We ran PBE on a neutral missing P atom in NaCl-type tin monophosphide (32 atoms per supercell) and found that its mean outward shift of the defect site's first shell of neighbours is 0.027 Å and its largest shift of a host atom is 0.027 Å.

We ran PBEsol on the (100) facet of TiAl3-type Pd3In (thickness t = 8.2 Å) and found that its surface energy is 1.63 J/m².

We ran rev-vdW-DF2 on an isolated sheet of C (carbon) (R-3m) (4 monolayers) and found that its lowest optical phonon at the zone centre (negative if imaginary) is -34.26 cm⁻¹.

When the (001) facet of FeF2 (iron difluoride) (P42/mnm) (thickness t = 5.6 Å) is calculated with PBEsol (remark: not the ground state), the ionization potential is 4.43 eV.

We ran PBEsol on a neutral Ag vacancy (site 5 of 8) in Ag12Sn3Sb (Pmm2) (32-atom cell) and found that its density of states within about 0.4 eV of the Fermi level is 0.282 states/eV per atom.

When the (010) facet of Ga3AsN2 (Cmc21) (thickness t = 8.9 Å) is calculated with LDA, the surface energy is 1.19 J/m².

When the (100) facet of Co-Ni-Al compound CoNiAl2 (P21) (thickness t = 9.2 Å) is calculated with PBE, the mean distance to the nearest neighbour is 2.398 Å, the distance between the film's outermost nuclei is 7.652 Å and the shortest distance between two atoms is 2.351 Å.

When a neutral Al-on-P antisite defect in ordered Ga0.25Al0.75P0.25As0.75 (Pm) (32 atoms per supercell) is calculated with PBEsol (remark: doubtful: the moment doesn't fit the electron count, so bands are partly filled on this k-mesh), the net spin moment of the cell is 1.853 μB and the largest spin moment on one atom is 0.173 μB.

We ran PBE on the (010) facet of Ta-Mo compound TaMo5 (Cmmm) (thickness t = 13.5 Å) and found that its work function is 4.47 eV.

When the (001) facet of Mn-Fe-Co compound MnFe2Co2 (Immm) (thickness t = 12.3 Å) is calculated with r²SCAN+rVV10 (remark: doubtful: it includes the strain energy of another functional's geometry), the surface energy is 2.96 J/m².

When a sheet of InAlSe2 is calculated with HSE06 (remark: doubtful), the ionization potential is 6.61 eV.

We ran LDA on the (001) surface of AgCuSn (I4/mmm) (12.6 Å film) and found that its density of states within about 0.2 eV of the Fermi level is 0.329 states/eV per atom.

When InGaNAs (R3m) is calculated with PET-OMat-S (machine-learned potential), the elastic constant C44 is 29.43 GPa.

We ran PBE on the strontium lanthanum iodide SrLaI4 (C2/c) and found that its energy of formation is -1.68 eV per atom.

When W0.5Mo0.5Se2 (monolayer, P63/mmc) is measured, the optical gap is 1.57 eV (monolayer, 300 K, photoluminescence). We ran PBE+D3(BJ) on ordered W0.5Mo0.5Se2 (P-6m2) and found that its calculated widest gap near the Fermi level is 0.768 eV and its calculated gap between filled and empty levels is 0.768 eV.

We ran r²SCAN+D3(BJ) on Hf3S2Se2Te2 (C2) and found that its lattice constant a is 6.550 Å, its lattice constant b is 11.34 Å, its lattice constant c is 6.544 Å, its density is 6.933 g/cm³, its mean distance to the nearest neighbour is 2.636 Å and its β of the conventional cell is 93.67 °.

As measured, BN (cubic, F-43m) has an electron affinity of -0.3 eV. When an isolated sheet of BN (boron nitride) (P-6m2) (3 monolayers) is calculated with PBE, the electron affinity is 1.36 eV.

We ran LDA on the (11-20) facet of zirconium tantalum carbide ZrTaC2 (R-3m) (thickness t = 6.4 Å) (remark: doubtful: it includes the strain energy of another functional's geometry) and found that its surface energy is 3.83 J/m².

We ran vdW-DF-cx on Be2Si2As3P (Pm) and found that its volume is 18.6 Å³ per atom.

When an isolated sheet of In2Te5 (diindium pentatelluride) (Cmc21) (layer number N = 1) is calculated with PBEsol+D3, the electron affinity is 3.92 eV.

We ran r2SCAN on a neutral C vacancy (next to 3 Hf and 3 Zr) in Hf2Zr2C3N (R-3m) (32-atom cell) and found that its mean outward shift of the defect site's first shell of neighbours is 0.066 Å and its largest shift of a host atom is 0.080 Å.

We ran PBE+D3(BJ) on the (11-20) facet of BeCdSSe (R3m) (thickness t = 5.8 Å) (remark: doubtful: it includes the strain energy of another functional's geometry) and found that its surface energy is 0.69 J/m².

We ran PBEsol on a neutral Al-on-In antisite in MgInAlO4 (R3m) (28-atom cell, from the pure elements) and found that its defect formation energy is -2.84 eV.

When ordered Ge0.4Si0.6 (Cm) is calculated with PBEsol, the volume is 21.2 Å³ per atom.

We ran r2SCAN on the (010) facet of cesium gold copper oxide Cs2AuCuO2 (C2/m) (thickness t = 11.6 Å) and found that its calculated smallest direct gap is 1.132 eV.

We ran PBEsol on the (110) facet of W-Ni compound W2Ni (I4/mmm) (thickness t = 9.0 Å) and found that its work function is 5.10 eV.

We ran r2SCAN on the calcium cadmium phosphide CaCd2P2 (P-3m1) and found that its energy of formation is -0.71 eV per atom.

When HfZrGeTiO8 (I-4) is calculated with AM05, the calculated widest gap near the Fermi level is 3.187 eV and the calculated gap between filled and empty levels is 3.187 eV.

When an isolated sheet of AlGa5Se5S is calculated with PBEsol (remark: doubtful), the electron affinity is 3.65 eV.

When the (100) facet of ordered Sn0.5Ge0.5O2 (Cmmm) (thickness t = 9.7 Å) is calculated with PBEsol, the surface energy is 1.24 J/m².

We ran SevenNet-0 (machine-learned potential) on LaY5Nb2O14 (C2/m) and found that its energy of formation is -3.32 eV per atom.

We ran PET-OMat-S (machine-learned potential) on the (11-20) facet of indium aluminum antimonide In2AlSb3 (P3m1) (thickness t = 6.8 Å) and found that its surface energy is 0.40 J/m².